GGA-PBEsol gives the (010) surface of Ca7Pd2Au2 (Imm2) (15.2 Å film) a density of states within about 0.2 eV of the Fermi level of 0.569 states/eV per atom.

GGA-PBEsol gives Cd₄Hg₆Se₄Te₅S (Pm) a mean distance from Te to its 4 nearest neighbours of 2.795 Å and a mean distance from S to its 4 nearest neighbours of 2.580 Å.

r²SCAN predicts that a (100)-oriented K₂MnI₅ surface (I4mm) (12.5 Å thick) has a net magnetic moment of 0.50 μB/atom.

MGGAC predicts that LaNiRuAl₂ (P4/nmm) has a calculated band gap of 0.00 eV.

r²SCAN predicts that Ga substituting for In in LaPd9In2 (P4/mmm) (1 in 4) has a density of states within about 0.4 eV of the Fermi level of 0.585 states/eV per atom.

PBEsol+DMFT gives the (100) surface of IrRh2Zn (I4/mmm) (3.8 Å film) a calculated band gap of 0.00 eV.

HISS predicts that a (010)-oriented Li₂CaBr₄ surface (C2/m) (8.5 Å thick) has a calculated band gap of 5.88 eV.

GGA-PBEsol gives a neutral Cd-on-Zr antisite in ZrCd (P4/nmm) (36-atom cell) a density of states within about 0.4 eV of the Fermi level of 0.715 states/eV per atom.

HLE17 predicts that Mo-site Rh (site 2 of 2) in β′-molybdenum(VI) oxide (P2₁/c) (1 out of 8) has a net spin moment of the cell of 3.006 μB and a largest spin moment on one atom of 0.904 μB.

vdW-DF-C09 predicts that CaAg₂GeS₄ (I222) has a mean electron effective mass of 0.24 m_e.

r²SCAN predicts that CoNi₃Mn₄ (Im3̄m) has a volume of 12.3 Å³/atom.

OFR2 predicts that a (100)-oriented slab of Co₂PtSi₂ (approximately 13 Å thick, indexed in the unit cell of the ordered structure) has a density of states within about 0.2 eV of the Fermi level of 0.741 states/eV per atom.

Experiment gives Sr2VO4 (I4/mmm) a volume of 13.22 Å³/atom (diffraction). GGA-PBEsol predicts that alpha-Sr2VO4 (I4/mmm) has a volume of 12.8 Å³/atom.

SOGGA gives W-site vanadium (next to 8 W) in NbW₃Mo₂ (P4/mmm) (1 out of 12) (remark: doubtful: it includes the strain energy of another functional's geometry) a substitution energy of -0.29 eV.

HISS predicts that a (001)-oriented HfZrCoAs surface (P2₁/m) (14.0 Å thick) has a calculated band gap of 0.00 eV.

r²SCAN predicts that Mn2Al5Ga (Cmmm) has a mean distance from Ga to its 12 nearest neighbours of 2.706 Å.

r²SCAN gives a (111)-oriented alpha′-Ag₃In surface (Pm3̄m) (9.6 Å thick) a mean distance to the nearest neighbour of 2.934 Å, a distance between the film's outermost nuclei of 7.786 Å and a shortest distance between two atoms of 2.921 Å.

HSE06+D3 gives a 2D slab of Sb₂STe₂ (Pm) (thickness 1 layer) a calculated band gap of 1.26 eV.

LDA gives a (100)-oriented YNbSi surface (I4/mmm) (7.9 Å thick) a density of states within about 0.2 eV of the Fermi level of 1.196 states/eV per atom.

rVV10 predicts that Mo-site Bi (site 3 of 3) in TaMo₃Se₈ (Pm) (1 out of 6) has a density of states within about 0.4 eV of the Fermi level of 0.423 states/eV per atom.

GGA-PBEsol predicts that a (112̄0)-oriented copper chromium disulfide surface (R3m) (5.2 Å thick) has a largest spin moment on one atom of 3.006 μB.

GGA-PBEsol gives Bi-site Ag (6-fold site) in bismuth niobate (P1̄) (1 out of 4) a substitution energy of 4.33 eV.

r²SCAN gives neutral antisite Mo on the Pt sublattice in NbMo₂Pt (P4₂/mmc) (supercell size: 32 atoms) a density of states within about 0.4 eV of the Fermi level of 0.987 states/eV per atom.

GFN1-xTB (tight binding) predicts that As substituting for B in wurtzite BP (P63mc) (1 in 24) has a calculated gap between filled and empty levels of 1.071 eV.